DFT results

When titanite-type CaGe2O5 in C2/c (pressure: 4 GPa) is calculated with rigid-ion Morse (force field), the volume per atom is 11.5 Å³/atom. Experiment gives CaGe2O5 (P1) at ambient pressure a volume of 11.28 Å³/atom (diffraction).

When SbSeO in I4/mmm is calculated with DFT (r2SCAN), the volume per atom is 19.2 Å³/atom.

When Mg2Sc2Pt3 in R-3m (-1.5% biaxial strain in the (0001) plane) is calculated with SCAN+rVV10, the volume per atom is 17.8 Å³/atom.

We ran rVV10 on C28H32CdO9 in C2 (pressure: 1.5 GPa) and found that its volume per atom is 8.5 Å³/atom. In the lab, C28H32CdO9 (C2) at ambient pressure shows a volume of 9.73 Å³/atom (295 K, diffraction).

We ran HSE06+D3 on PdTe2Br6 in P-1 (remark: doubtful: it relaxed to a cell whose proportions differ from the given one's by over 8%) and found that its volume per atom is 35.8 Å³/atom.

When Ni2CuAl4 in R-3m is calculated with AM05, the volume per atom is 14.8 Å³/atom.

We ran PET-OMat-S (machine-learned potential) on FeTi2Si2 in P4/mbm and found that its volume per atom is 14.0 Å³/atom.

We ran CHGNet 0.3.0+D3(BJ) (machine-learned potential) on β-GaS in P6_3/mmc ([11-20] axis strained uniaxially by +1.5%) and found that its volume per atom is 20.8 Å³/atom. Measurements on unstrained GaS (P63/mmc) find a volume of 21.57 Å³/atom (diffraction).